Computed values

When B2 TiFe is calculated with DFT (LDA), the atomic volume is 12.0 Å³ per atom. When it is measured, the volume is 13.18 Å³/atom (diffraction).
When B33 ZrNi [Cmcm] is calculated with DFT-PBEsol, the atomic volume is 16.1 Å³ per atom. Measurements on it find a volume of 16.65 Å³/atom (diffraction).
When o-LiBH4 is calculated with rev-vdW-DF2, the atomic volume is 8.4 Å³ per atom.
We ran DFT (r2SCAN) on Ag7PbP3S12 [P21/c, #14] and found that its atomic volume is 21.9 Å³ per atom. Experimentally, it has a volume of 21.37 Å³/atom (293 K, diffraction).
When BaY2ZnO5 [Pnma, #62] is calculated with revPBE+D3, the atomic volume is 13.8 Å³ per atom. As measured, it has a volume of 13.81 Å³/atom (diffraction).
When β-NaFeO2-type LiGaSe2 is calculated with vdW-DF-cx, the atomic volume is 23.5 Å³ per atom. When it is measured, the volume is 22.98 Å³/atom (diffraction).
When Ag2VI3O11 [Pbca] is calculated with revPBE+D3, the atomic volume is 14.4 Å³ per atom.
We ran revPBE+D3 on SrHI3O9 [P21/c, #14] and found that its atomic volume is 15.1 Å³ per atom.
We ran DFT-PBEsol on PrRu4P12 [Im-3] and found that its atomic volume is 15.2 Å³ per atom.
When ZrCl4 [P2/c] is calculated with rVV10, the atomic volume is 27.2 Å³ per atom. As measured, it has a volume of 27.82 Å³/atom (diffraction).
We ran rev-vdW-DF2 on kyawthuite (BiSbO4) [C2/c] and found that its atomic volume is 13.3 Å³ per atom. In the lab, BiSbO4 (C2/c) shows a volume of 12.86 Å³/atom (293 K, diffraction).
When wadeite-type K2Si4O9 is calculated with PBE+D3, the atomic volume is 12.2 Å³ per atom. Experiment gives it a volume of 12.00 Å³/atom (diffraction).
We ran DFT (LDA) on rock-salt AgF [Fm-3m] and found that its atomic volume is 13.7 Å³ per atom. Experimentally, it has a volume of 14.89 Å³/atom (diffraction).
We ran revPBE on rutile MgF2 [P42/mnm, #136] and found that its atomic volume is 11.8 Å³ per atom. Experiment gives MgF2 (P42/mnm) a volume of 10.87 Å³/atom (diffraction).
We ran LAK on vysotskite (PdS) [P42/m, #84] and found that its atomic volume is 18.5 Å³ per atom. Experimentally, it has a volume of 17.07 Å³/atom (diffraction).
We ran revPBE on Co2FeGa [Fm-3m, #225] and found that its atomic volume is 11.9 Å³ per atom. In experiments on it, the volume is 11.80 Å³/atom (diffraction).
We ran HSEsol on La3CuO2S3 [Pnma] and found that its atomic volume is 18.7 Å³ per atom. As measured, La3CuO2S3 (Pnma) has a volume of 19.20 Å³/atom (diffraction).
We ran r2SCAN, at 300 K with vibrations on alpha-Ti [P63/mmc, #194] and found that its atomic volume is 17.4 Å³ per atom. Experimentally, it has a volume of 17.66 Å³/atom (diffraction).
When FeB-type YPt is calculated with r2SCAN+D3, the atomic volume is 21.7 Å³ per atom.
When CoSb3 [Im-3] is calculated with rVV10, the atomic volume is 24.5 Å³ per atom. In the lab, it shows a volume of 23.69 Å³/atom (diffraction).
We ran DFT-PBEsol on B1 ZrN and found that its atomic volume is 11.8 Å³ per atom. In experiments on it, the volume is 11.99 Å³/atom (diffraction).
When ErSi [Cmcm, #63] is calculated with B3LYP, the atomic volume is 21.4 Å³ per atom. As measured, ErSi (Cmcm) has a volume of 20.52 Å³/atom (diffraction).
We ran vdW-DF-cx on BaV6O11 [P63/mmc, #194] and found that its atomic volume is 10.3 Å³ per atom.
When AsSeI [P21/c] is calculated with MS2, the atomic volume is 31.9 Å³ per atom. As measured, AsSeI (P21/c) has a volume of 30.09 Å³/atom (diffraction).
We ran r2SCAN+D3 on BiMg2VO6 [Pnma, #62] and found that its atomic volume is 13.0 Å³ per atom.
We ran HSE06+D3 on CaTiSiO5 [C2/c] and found that its atomic volume is 11.2 Å³ per atom. Experimentally, CaTiSiO5 (C2/c) has a volume of 11.43 Å³/atom (diffraction).
We ran DFT-PBEsol on YbFe2O4 [R-3m, #166] and found that its atomic volume is 11.9 Å³ per atom. As measured, YbFe2O4 (R-3m) has a volume of 12.33 Å³/atom (diffraction).
We ran AM05 on C40 VSi2 [P6422, #181] and found that its atomic volume is 12.4 Å³ per atom. Measurements on VSi2 (P6422) find a volume of 12.82 Å³/atom (diffraction).
We ran r2SCAN+D4 on Sm2Ti2O5S2 [I4/mmm] and found that its atomic volume is 15.2 Å³ per atom. Experimentally, it has a volume of 15.22 Å³/atom (diffraction).
When Cu2ZnGeSe4 [I-4, #82] is calculated with BEEF-vdW, the atomic volume is 23.2 Å³ per atom. Measurements on Cu2ZnGeSe4 (I-42m) find a volume of 21.73 Å³/atom (diffraction).
When Bi2ZnB2O7 [Pba2, #32] is calculated with r2SCAN+rVV10, the atomic volume is 12.0 Å³ per atom. In experiments on it, the volume is 12.13 Å³/atom (293 K, diffraction).
We ran vdW-DF2 on 1T-HfTe2 [P-3m1, #164] and found that its atomic volume is 35.2 Å³ per atom.